Computed values

Calculations on CaF2-type PtAl₂ (at 3 GPa) with r²SCAN yield an average volume per atom of 17 Å^3/atom. In the lab, PtAl2 (Fm-3m) at ambient pressure shows a volume of 17.20 Å³/atom (diffraction).
Calculations on intermetallic IrRh₃ (space group Pm-3m, no. 221) with GGA-PBE yield an average volume per atom of 14 Å^3/atom.
Calculations on fcc Al with LDA yield an average volume per atom of 16 Å^3/atom. Experimentally, Al (Fm-3m) has a volume of 16.41 Å³/atom (diffraction).
Calculations on Ti2CuAl (space group I4/mmm) with r²SCAN yield an average volume per atom of 15 Å^3/atom.
Calculations on LaHg2 (space group P6/mmm) with LDA yield an average volume per atom of 24 Å^3/atom. Measurements on LaHg2 (P6/mmm) find a volume of 25.83 Å³/atom (diffraction).
Calculations on the yttrium phosphide YP (space group Fm-3m, no. 225) with GGA-PBEsol yield an average volume per atom of 22 Å^3/atom. In the lab, it shows a volume of 22.69 Å³/atom (diffraction).
With GFN1-xTB (tight binding), we obtain for fcc Ir (+1.2% uniaxial strain along [001]) an average volume per atom of 15 Å^3/atom. Measurements on unstrained Ir (Fm-3m) find a volume of 14.15 Å³/atom (diffraction).
With PET-OMat-S (machine-learned potential), we obtain for rock-salt NaCl (space group Fm-3m, no. 225) (at 6 GPa) an average volume per atom of 19 Å^3/atom. When NaCl (Fm-3m) at ambient pressure is measured, the volume is 22.19 Å³/atom (diffraction).
With GGA-PBE, we obtain for CsBi (space group P4/mmm) an average volume per atom of 41 Å^3/atom.
With r²SCAN, we obtain for wurtzite AlN (at 4.5 GPa) an average volume per atom of 10 Å^3/atom. Measurements on AlN (P63mc) at ambient pressure find a volume of 10.43 Å³/atom (diffraction).
Calculations on the lithium calcium lead oxide Li₂CaPbO₄ (space group I-42m, no. 121) with PET-OMAD-S (machine-learned potential) yield an average volume per atom of 12 Å^3/atom.
Calculations on the rubidium lutetium sulfide RbLuS₂ (space group R-3m, no. 166) with PET-OMAD-S (machine-learned potential) yield an average volume per atom of 25 Å^3/atom. Experimentally, RbLuS2 (R-3m) has a volume of 26.25 Å³/atom (293 K, diffraction).
Calculations on intermetallic IrPt (space group P-6m2, no. 187) with PET-OMat-S (machine-learned potential) yield an average volume per atom of 15 Å^3/atom.
Calculations on intermetallic WMoCuAl₅ (space group P4/mmm, no. 123) with r²SCAN yield an average volume per atom of 14 Å^3/atom.
With GGA-PBEsol, we obtain for Lu₂VPO₈ (space group I-4m2, no. 119) an average volume per atom of 12 Å^3/atom.
Calculations on anatase (TiO₂) with GFN1-xTB (tight binding) yield an average volume per atom of 10 Å^3/atom. Experiment gives it a volume of 11.36 Å³/atom (diffraction).
Calculations on MgGeO₃ (space group R-3c, no. 167) with GGA-PBEsol yield an average volume per atom of 11 Å^3/atom. Measurements on MgGeO3 (C2/c) find a volume of 10.88 Å³/atom (293 K, diffraction).
Calculations on B₂NP (space group P3m1, no. 156) (at 1.5 GPa) with GFN1-xTB (tight binding) yield an average volume per atom of 9 Å^3/atom.
With SevenNet-l3i5 (machine-learned potential), we obtain for KO₃Br (space group R3m, no. 160) (at 3 GPa) an average volume per atom of 16 Å^3/atom. Measurements on KO3Br (R3m) at ambient pressure find a volume of 16.95 Å³/atom (diffraction).
With GGA-PBEsol, we obtain for the strontium calcium sulfide SrCa₃S₄ (space group Pm-3m, no. 221) an average volume per atom of 23 Å^3/atom.
Calculations on SiSn (space group P6₃mc, no. 186) (+0.75% biaxial strain in the (0001) plane) with AM05 yield an average volume per atom of 27 Å^3/atom.
Calculations on RuIrGeTi (space group P4mm) with r²SCAN yield an average volume per atom of 14 Å^3/atom.
With GGA-PBEsol, we obtain for the barium copper sulfide BaCu₂S₂ (space group I4/mmm, no. 139) an average volume per atom of 18 Å^3/atom. Experiment gives BaCu2S2 (Pnma) a volume of 19.67 Å³/atom (diffraction).
With PET-MAD-S 1.6 (machine-learned potential), we obtain for 3R-AgInO₂ (+2.4% biaxial strain in the (0001) plane) an average volume per atom of 15 Å^3/atom. In the lab, unstrained AgInO2 (R-3m) shows a volume of 14.63 Å³/atom (diffraction).
Calculations on zinc-blende GaAs with r²SCAN yield an average volume per atom of 23 Å^3/atom. Measurements on it find a volume of 22.59 Å³/atom (diffraction).
With LDA, we obtain for B2 LuHg an average volume per atom of 22 Å^3/atom. As measured, it has a volume of 23.46 Å³/atom (diffraction).
With MACE-MPA-0 (machine-learned potential), we obtain for perovskite CaNiH₃ an average volume per atom of 9 Å^3/atom. Experimentally, CaNiH3 (Pm-3m) has a volume of 8.96 Å³/atom (diffraction).
Calculations on purple plague (AuAl2) (space group Fm-3m) with GGA-PBEsol yield an average volume per atom of 18 Å^3/atom. Measurements on it find a volume of 18.00 Å³/atom (diffraction).
With PET-OMAD-S (machine-learned potential), we obtain for Y₂AsP (space group P4/mmm, no. 123) an average volume per atom of 23 Å^3/atom.
Calculations on intermetallic ScAlRh₂ (space group P4/mmm, no. 123) with LDA yield an average volume per atom of 14 Å^3/atom.
Calculations on cubic BaF₂ (space group Fm-3m, no. 225) with PET-OMAD-S (machine-learned potential) yield an average volume per atom of 19 Å^3/atom. As measured, it has a volume of 19.86 Å³/atom (diffraction).
With PET-OMAD-S (machine-learned potential), we obtain for ScPbS2 (space group P4/mmm) an average volume per atom of 22 Å^3/atom.